Calculated properties

Formula & Space group & System & Theory & Remark & Result & expt. \\
\hline
Pb2ZrGeO6 & Amm2 & -3.6% biaxial (100) strain at constant perpendicular cell length & PBEsol & without LO-TO splitting & maximum zone-center phonon frequency (no LO-TO splitting) 797 cm^-1 & - \\
BaSrTi2O6 & Imm2 & biaxially strained by -0.75% in the (001) plane & MACE-MPA-0 (machine-learned potential) & - & average volume per atom 12.8 Å³/atom & - \\
GeBiInTe4 & I-4m2 & at p = 6 GPa & MACE-MPA-0 (machine-learned potential) & - & average volume per atom 29.3 Å³/atom & - \\
RhPtAl2 & C2/m & - & r2SCAN & - & average volume per atom 14.4 Å³/atom & - \\
high quartz (SiO2) & - & - & TPSS & doubtful & hole effective mass mh* harmonically averaged over directions 2.963 m0 & - \\
Na2In2O3Se & Imm2 & - & PBE & - & ρ 4.884 g/cm^3; average distance from each atom to its closest neighbor 2.261 Å; lattice parameter a 4.430 Å; lattice constant b 4.508 Å; unit-cell edge length c 13.71 Å; average first-shell bond length around the In site 2.234 Å & - \\
W2Ge3C5 & I-4m2 & - & PET-MAD-S 1.6 (machine-learned potential) & without LO-TO splitting & maximum zone-center phonon frequency (no LO-TO splitting) 761 cm^-1 & - \\
Sr2SnS4 & Ama2 & biaxially strained by +1.2% in the (010) plane & mBJ & - & electron effective mass m* 0.88 m0 & - \\
AgGaOS & R3m & - & MACE-MPA-0 (machine-learned potential) & - & ΔEf -0.64 eV atom⁻¹ & - \\
RbYOSe & Pmm2 & - & HSE06@PBE & - & calculated energy band gap 1.66 eV & - \\
GeSe2 & I-42d & - & r2SCAN & doubtful & electron effective mass m* 0.83 m0 & - \\
PbFCl-type BaFBr & - & - & PBE & - & lattice parameter a 4.538 Å; unit-cell edge length c 7.591 Å; ρ 5.019 g/cm^3; average distance from each atom to its closest neighbor 2.939 Å & a = 4.503, c = 7.435 Å (PbFCl type), density = 4.96 g/cm³ (291 K) \\
CoCu & P-6m2 & uniaxially strained by +1.6% along [11-20] & PBEsol & - & density of states within about 0.2 eV of the Fermi energy 1.042 states/eV per atom; ⟨vF⟩ 3.117 10⁵ m/s; spin polarisation in the vicinity of the Fermi level -67.89 %; max. atomic spin moment ms 1.696 Bohr magnetons; elastic strain energy 1.353 meV per atom & - \\
PbSrTi2O6 & P4mm & - & rVV10 & - & average volume per atom 12.6 Å³/atom & - \\
bronze-phase TiO2 & - & +1.5% biaxial (100) strain at constant perpendicular cell length & PBE & - & calculated energy band gap 2.65 eV & TiO2 (TiO2 (B), C2/m): band gap = 3.0 eV (n-type) \\
LaCuOSe & P4/nmm & biaxially strained by +1% in the (001) plane & PBE & without LO-TO splitting & maximum zone-center phonon frequency (no LO-TO splitting) 414 cm^-1 & - \\
K4PCl & P-6m2 & - & PBEsol & doubtful & hole effective mass mh* harmonically averaged over directions 1.682 m0 & - \\
Co2NF & R3m & - & PBE+U & - & magnetic moment 0.76 μ_B/atom & - \\
MgSnSSe & R3m & fixed MgPbSSe cell & PBEsol & - & calculated energy band gap 0.42 eV & - \\
CsSnBrI2 perovskite & P4/mmm & biaxially strained by +0.75% in the (001) plane & rev-vdW-DF2 & - & elastic strain energy 0.714 meV per atom; average in-plane stress (tensile positive) 0.321 GPa & - \\
NbMoCo6 & P4/mmm & - & PBEsol & doubtful: it includes the strain energy of another functional's geometry & ΔEf -0.12 eV atom⁻¹ & - \\
AlB7N8 & Cmm2 & -1.5% [100] uniaxial strain, lateral dimensions fixed & GFN1-xTB (tight binding) & doubtful & electron effective mass m* 1.18 m0 & - \\
GeSiO4 & P21 & +1.6% uniaxial strain along [001] & mBJ & - & electron effective mass m* 0.74 m0 & - \\
rock-salt InAs & Fm-3m & - & PET-MAD-S 1.6 (machine-learned potential) & - & shear modulus (VRH average) 30.33 GPa; E_Hill 78.17 GPa; energy difference ΔE with respect to the zincblende phase 237.0 meV per atom; polycrystalline Poisson's ratio ν (Hill average) 0.289; aggregate compressional wave velocity VP 3.860 km s⁻¹; shear sound speed (polycrystalline) 2.103 km s⁻¹ & InAs (F-43m): shear modulus = 29.5 GPa (isotropic average of measured elastic constants), Young's modulus = 74 GPa, Poisson's ratio = 0.28 (polycrystal), longitudinal speed of sound = 4.28 km/s, transverse speed of sound = 2.35 km/s \\
ZrSnSe4 & - & two-dimensional (2D) nanosheet & PW91 & - & density of states within about 0.2 eV of the Fermi energy 0.196 states/eV per atom & - \\
Sc3FeC4 & Immm & - & PBEsol & - & ρ 4.595 g/cm^3; average distance from each atom to its closest neighbor 1.859 Å; lattice parameter a 3.362 Å; lattice constant b 4.299 Å; unit-cell edge length c 11.94 Å; mean Fe-site bond distance (CN = 4) 2.047 Å & a = 3.369, b = 4.382, c = 12.096 Å (293 K, X-ray diffraction, on the paper's own axes) \\
VRu2IrO8 & Imm2 & at p = 10 GPa & r2SCAN & - & density of states within about 0.4 eV of the Fermi energy 0.453 states/eV per atom & - \\
Na2InCrO4 & C2/m & - & PBE & - & hole effective mass mh* harmonically averaged over directions 3.384 m0; max. atomic spin moment ms 2.845 Bohr magnetons & - \\
ZrTi3O8 & Pm & - & HSE06 & - & calculated energy band gap 4.35 eV & - \\
MgCdTe2 & P3m1 & - & PBEsol & - & average volume per atom 33.8 Å³/atom & - \\
Ga2TeSe & P63mc & biaxially strained by +3% in the (0001) plane & PET-MAD-S 1.6+D3(BJ) (machine-learned potential) & - & elastic strain energy 14.15 meV per atom; average in-plane stress (tensile positive) 2.658 GPa & - \\
CdMgSSe & P3m1 & biaxially strained by -0.75% in the (0001) plane & PBE & - & average volume per atom 26.2 Å³/atom & - \\